First-principles data

- ordered CdTe$_{0.8}$S$_{0.2}$ (R3m): HSE06 theoretical smallest valence-to-conduction band separation at the same k-point 1.13 eV, theoretical band gap including spin-orbit coupling 0.83 eV
- Li4Mg2GeSi3Te4S8 (P1): HSE06 theoretical smallest valence-to-conduction band separation at the same k-point 2.70 eV, theoretical band gap including spin-orbit coupling 2.51 eV
- WB$_2$O$_6$ (Pmn2$_1$): r2SCAN theoretical smallest valence-to-conduction band separation at the same k-point 3.77 eV
- CuZnGaSe3 (Cm): HSE06 theoretical smallest valence-to-conduction band separation at the same k-point 1.16 eV, theoretical band gap including spin-orbit coupling 1.13 eV, density ρ 5.35 g/cm3, energy relative to the most stable decomposition products 15 meV/atom
- reidite-type HfSiO$_4$: PBE0 theoretical smallest valence-to-conduction band separation at the same k-point 7.65 eV, theoretical band gap including spin-orbit coupling 7.48 eV, density ρ 7.73 g/cm3, energy relative to the most stable decomposition products 77 meV/atom [experiment: density = 7.76 g/cm³ (scheelite type); HfSiO4 (amorphous): band gap = 6.0 eV]
- AgHg$_2$BS$_4$ (Pmn2$_1$): HSE06 theoretical smallest valence-to-conduction band separation at the same k-point 1.64 eV
- CuSc5O8 (C2): HSE06 theoretical smallest valence-to-conduction band separation at the same k-point 3.96 eV, density ρ 4.23 g/cm3, energy relative to the most stable decomposition products 87 meV/atom
- Gd2SiO5 (P21/c): HSE06 theoretical smallest valence-to-conduction band separation at the same k-point 6.60 eV, theoretical band gap including spin-orbit coupling 6.38 eV [experiment: band gap = 5.95 eV (monoclinic, single crystal), band gap = 5.95 eV]
- Li$_{11}$RhMo$_6$O$_{24}$ (P1): HSE06 theoretical smallest valence-to-conduction band separation at the same k-point 2.76 eV, theoretical band gap including spin-orbit coupling 2.73 eV, density ρ 3.26 g/cm3, energy relative to the most stable decomposition products 46 meV/atom
- V$_2$O$_5$ (P2$_1$/m): HSE06 theoretical smallest valence-to-conduction band separation at the same k-point 3.31 eV [experiment: V2O5 (Pmmn): smallest direct gap = 2.3 eV (powder, diffuse reflectance)]
- LiCd$_2$Zn$_2$AlS$_6$ (P1): HSE06 theoretical smallest valence-to-conduction band separation at the same k-point 3.33 eV
- MgZn$_2$As$_2$ (P$\bar{3}$m1): HSE06 theoretical smallest valence-to-conduction band separation at the same k-point 1.60 eV, theoretical band gap including spin-orbit coupling 0.59 eV
- B7AsP6 (R3m): HSE06 theoretical smallest valence-to-conduction band separation at the same k-point 3.38 eV, theoretical band gap including spin-orbit coupling 1.30 eV
- ordered In$_{0.5}$GaAl$_{0.5}$O$_3$ (C2/c): r2SCAN+rVV10 theoretical smallest valence-to-conduction band separation at the same k-point 2.78 eV
- Rb$_4$Sn$_2$Te$_7$ (C2): HSE06 theoretical smallest valence-to-conduction band separation at the same k-point 1.79 eV
- ordered GaAs$_{0.25}$P$_{0.75}$ (P$\bar{4}$3m): r2SCANh theoretical smallest valence-to-conduction band separation at the same k-point 2.03 eV, theoretical band gap including spin-orbit coupling 1.98 eV, density ρ 4.47 g/cm3, energy relative to the most stable decomposition products 7 meV/atom [experiment: GaAs0.25P0.75 (alloy, F-43m): band gap = 2.12 eV (300 K, indirect, single-crystal epitaxial film, optical measurement)]
- SrSiF (R-3m): HSE06 theoretical smallest valence-to-conduction band separation at the same k-point 1.77 eV
- Hf17TiO19N11 (Cm): HSE06 theoretical smallest valence-to-conduction band separation at the same k-point 3.11 eV, theoretical band gap including spin-orbit coupling 3.07 eV
- LiAg2SbS4 (I-4): HSE06 theoretical smallest valence-to-conduction band separation at the same k-point 1.85 eV
- Ca4Ru6O19 (I23): HSE06 theoretical smallest valence-to-conduction band separation at the same k-point 1.82 eV, theoretical band gap including spin-orbit coupling 1.81 eV
- Al$_2$Se$_3$ (Cc): HSE06 theoretical smallest valence-to-conduction band separation at the same k-point 2.92 eV, theoretical band gap including spin-orbit coupling 2.88 eV [experiment: band gap = 3.1 eV]
- Cs$_4$Li$_3$MgAsTe$_3$ (C2/m): HSE06+D3 theoretical smallest valence-to-conduction band separation at the same k-point 2.47 eV, theoretical band gap including spin-orbit coupling 2.22 eV, density ρ 4.59 g/cm3, energy relative to the most stable decomposition products 30 meV/atom
- Zn(SH)$_2$ (Fdd2): HSE06 theoretical smallest valence-to-conduction band separation at the same k-point 4.28 eV, density ρ 2.41 g/cm3, energy relative to the most stable decomposition products 8 meV/atom
- BaTe$_2$ (I4/mcm): HSE06 theoretical smallest valence-to-conduction band separation at the same k-point 1.94 eV, theoretical band gap including spin-orbit coupling 1.06 eV
- Tl$_2$Zn$_3$Se$_4$ (P$\bar{4}$m2): HSE06 theoretical smallest valence-to-conduction band separation at the same k-point 1.65 eV
- Na$_3$AgSn$_2$S$_6$ (C2/m): HSE06 theoretical smallest valence-to-conduction band separation at the same k-point 1.91 eV, theoretical band gap including spin-orbit coupling 1.81 eV
- Sr3Ge7Si5O27 (P1): HSE06 theoretical smallest valence-to-conduction band separation at the same k-point 5.63 eV, theoretical band gap including spin-orbit coupling 5.63 eV, density ρ 4.36 g/cm3, energy relative to the most stable decomposition products 17 meV/atom
- AlTiAsO$_6$ (P4$_2$nm): HSE06 theoretical smallest valence-to-conduction band separation at the same k-point 3.32 eV, theoretical band gap including spin-orbit coupling 3.32 eV, density ρ 4.84 g/cm3, energy relative to the most stable decomposition products 65 meV/atom
- Ti(CO$_3$)$_2$ (P$\bar{3}$): r2SCAN theoretical smallest valence-to-conduction band separation at the same k-point 2.87 eV
- alpha-Fe2O3 (R-3c): r2SCANh theoretical smallest valence-to-conduction band separation at the same k-point 2.88 eV, density ρ 5.32 g/cm3, energy relative to the most stable decomposition products -121 meV/atom [experiment: smallest direct gap = 2.58 eV (corundum, photoelectrochemical spectral response), density = 5.26 g/cm³ (α (hematite))]
- Ba$_2$Zn(BO$_3$)$_2$ (C2/m): HSE06 theoretical smallest valence-to-conduction band separation at the same k-point 5.70 eV, theoretical band gap including spin-orbit coupling 5.70 eV
- GaNbO$_4$ (P2/c): HSE06 theoretical smallest valence-to-conduction band separation at the same k-point 4.89 eV, theoretical band gap including spin-orbit coupling 4.75 eV, density ρ 5.94 g/cm3, energy relative to the most stable decomposition products 23 meV/atom